Simulation summary

CHGNet 0.3.0 (machine-learned potential) gives trigonal Nb2FeCa3O9 (P-3m1, No. 164) a volume of 12.9 Å^3/atom.
r2SCAN predicts that Fe5CoNi6 (Immm) has a magnetization M of 1.69 μB/atom.
PBEsol gives BaAl2O4 (P6322) (+1.2% uniaxial strain along [0001]) a volume of 14.9 Å^3/atom. As measured, unstrained BaAl2O4 (P6322) has a volume of 14.88 Å³/atom (diffraction).
r2SCAN predicts that rhombohedral CoRhTiGe (R3m, No. 160) (+1.6% equibiaxial strain in (0001)) has a magnetization M of 0.00 μB/atom.
RPA@r²SCAN predicts that TaO2 (Fm-3m) has a formation energy from the elements of -2.52 eV/atom.
HSE06 predicts that tetragonal Au2PtLu3 (P4/mmm, No. 123) has a volume of 21.4 Å^3/atom.
PBEsol gives orthorhombic PtCoRhTa (Pmmm, No. 47) (uniaxial strain ε = -0.5% along [001]) a volume of 13.8 Å^3/atom.
PBEsol predicts that BiGaCl6 (R-3) has a volume of 24.5 Å^3/atom.
PBEsol predicts that orthorhombic GaNb (Pnma, No. 62) has a volume of 16.2 Å^3/atom.
PET-OMAD-S+D3(BJ) (machine-learned potential) predicts that triclinic C6H4F4Br2P2 (P-1, No. 2) has a volume of 15.2 Å^3/atom.
r2SCAN predicts that tetragonal CoFe2B2 (P4/mbm, No. 127) (remark: doubtful) has a volume of 8.7 Å^3/atom.
PBEsol predicts that rhombohedral Ga3InBAs5 (R3m, No. 160) (at a pressure of 4 GPa) has a calculated E_gap of 0.00 eV.
MACE-MPA-0 (machine-learned potential) gives orthorhombic CrTa7 (Pmmm, No. 47) (remark: without LO-TO splitting) a highest optical phonon frequency at Γ of 220 cm⁻¹.
HSE06 predicts that orthorhombic AlGa4InP6 (Pmm2, No. 25) (ε = +3% along [001], all other strain components zero) has a conduction-band effective mass of 0.41 m0.
PBEsol gives tetragonal Co3CrV4 (P4/mmm, No. 123) (+2% equibiaxial strain in (001)) (remark: doubtful) a ΔE vs. the undeformed cell of 8.715 meV atom⁻¹.
r2SCAN gives monoclinic Al6NiCoPt2 (Pm, No. 6) (+4.5% equibiaxial strain in (001)) a maximum distance from Pt to its first-shell neighbors of 3.020 Å and a strain component in the direction normal to (001) of -3.074 %.
OFR2 predicts that tetragonal AlCu4La5 (P4/mmm, No. 123) has a calculated E_gap of 0.00 eV.
optB88-vdW gives tetragonal In2PdMg5 (I4/mmm, No. 139) (+1% equibiaxial strain in (001)) a calculated E_gap of 0.00 eV.
GFN1-xTB (tight binding) predicts that rhombohedral ZnPb3Te4 (R-3m, No. 166) has a C44 of 36.00 GPa, a Poisson's ratio (Voigt–Reuss–Hill average) of 0.364, a longitudinal wave velocity of the polycrystalline aggregate of 3.563 km s⁻¹, an isotropic aggregate VS of 1.649 km s⁻¹ and an elastic-constant Debye temperature TD of 180.6 K.
PBEsol predicts that Y3P2Bi (P-3m1) has a formation energy from the elements of -1.42 eV/atom.
r2SCAN predicts that orthorhombic Ga2Y2ScN5 (Imm2, No. 44) has a Voigt–Reuss–Hill shear modulus of 39.20 GPa, an isotropic Young's modulus in the Voigt–Reuss–Hill (VRH) scheme of 107.7 GPa, a Poisson's ratio (Voigt–Reuss–Hill average) of 0.374, a longitudinal wave velocity of the polycrystalline aggregate of 6.291 km s⁻¹ and an isotropic aggregate VS of 2.825 km s⁻¹.
mBEEF predicts that Re3Pb (P4mm) has a calculated E_gap of 0.00 eV.
v2-sregTM predicts that CaAu4In2Sn (R-3m) has an electronic density of states near the Fermi level (within about 0.2 eV) of 0.365 states/eV per atom.
MS-PBEl predicts that Rh7Zn (Fm-3m) has an electronic density of states near the Fermi level (within about 0.2 eV) of 0.920 states/eV per atom.